DFT results

| Compound | Space group | Method | Remark | Formation energy [eV/atom] | experiment |
|---|---|---|---|---|---|
| orthorhombic BaS4Tl2 | Cccm | HSE06 | - | -0.8 | - |
| LaGe2NbO8 | I-4m2 | r2SCAN | - | -2.4 | - |
| NaAgMgSiTe4 | I-4 | HSE06 | - | -0.6 | - |
| rhombohedral AlInLa2O6 | R-3 | SevenNet-0 (machine-learned potential) | - | -2.9 | - |
| hexagonal AlB2Hf4Te | P-6m2 | AM05 | - | -0.6 | - |
| orthorhombic B2IrMn2 | Cmmm | vdW-DF-cx | doubtful: it includes the strain energy of another functional's geometry | -0.4 | - |
| orthorhombic FePt (iron platinum) | Pmma | PET-OMat-S (machine-learned potential) | - | -0.2 | FePt (P4/mmm): formation enthalpy = -45.9 kJ/mol (give or take 0.02) |
| rhombohedral Cl6LiRu | R-3 | HSE06 | not the ground state | -0.8 | - |